Zn3S2Te [I-4m2], -1.5% biaxial strain in the (001) plane by DFT-r2SCAN (remark: without LO-TO splitting) → ω_max(Γ) 314 cm-1
HfZrPdP [P21/m] by MACE-MPA-0 (machine-learned potential) → ΔHf -1.0 eV per atom
Rb2Y2S3O [Pm] by DFT-PBEsol → ΔHf -2.1 eV per atom
N3RuTa2 [P-6, hexagonal] by DFT-r2SCAN → electronic density of states near the Fermi level (within about 0.2 eV) 0.626 states/eV per atom
HfNbO8Zr2 [P-4m2, tetragonal], (110) plane strained biaxially by -2% by DFT-PBEsol (remark: doubtful) → electronic density of states near the Fermi level (within about 0.4 eV) 0.249 states/eV per atom
B2 MnNi by WC → volume per atom 12 Å3/atom [experiment: volume 13.23 Å³/atom (diffraction)]
ordered AuCl0.5Br0.5 [I41md, tetragonal] by DFT-PBE → electron band mass 1.04 m_e
AlAs2Ga2P [P3m1, trigonal], (11-20) plane strained biaxially by -1.5% by HSE06@PBE → calculated minimum vertical band gap 1.946 eV
NiAs-type CrTe [P63/mmc, hexagonal], +5.4% [1-100]/[0001] shear strain by DFT-PBE → mean nearest-neighbour (NN) spacing 2.788 Å, minimum first-shell distance around Te 2.781 Å, first-shell Te bond distance (max.) 2.924 Å
ordered Ga0.6Al0.4Sb [Imm2, orthorhombic] by rSCAN → harmonic mean of the directional hole effective masses 0.120 m_e
tetragonal perovskite BaO3Ti, (001) plane strained biaxially by +1.5%, remaining dimensions unchanged by DFT-HSE06 → calculated minimum vertical band gap 3.598 eV [experiment: unstrained BaO3Ti (P4mm): smallest direct gap 3.05 eV (298 K, optical absorption)]
trigonal Te [P3121, trigonal] by DFT-r2SCAN → minimum optical phonon frequency ω_min at the Γ point (imaginary modes negative) 81.62 cm-1
Zr3TiN4 [P4/mmm] by DFT-PBE → volume per atom 12 Å3/atom
AsGe2SbTe5 [P3m1, trigonal] by GW (G0W0 from PBE) (remark: doubtful: the step to a band edge, which was taken from another method's bands, may not hold here) → calculated minimum vertical band gap 0.329 eV
ordered ZnS0.75Se0.25 [R-3m, rhombohedral], under 1.5 GPa by DFT-PBEsol → volume per atom 16 Å3/atom
Cd3Ni4Si3 [Pm, monoclinic] by DFT (LDA) → ΔHf -0.2 eV per atom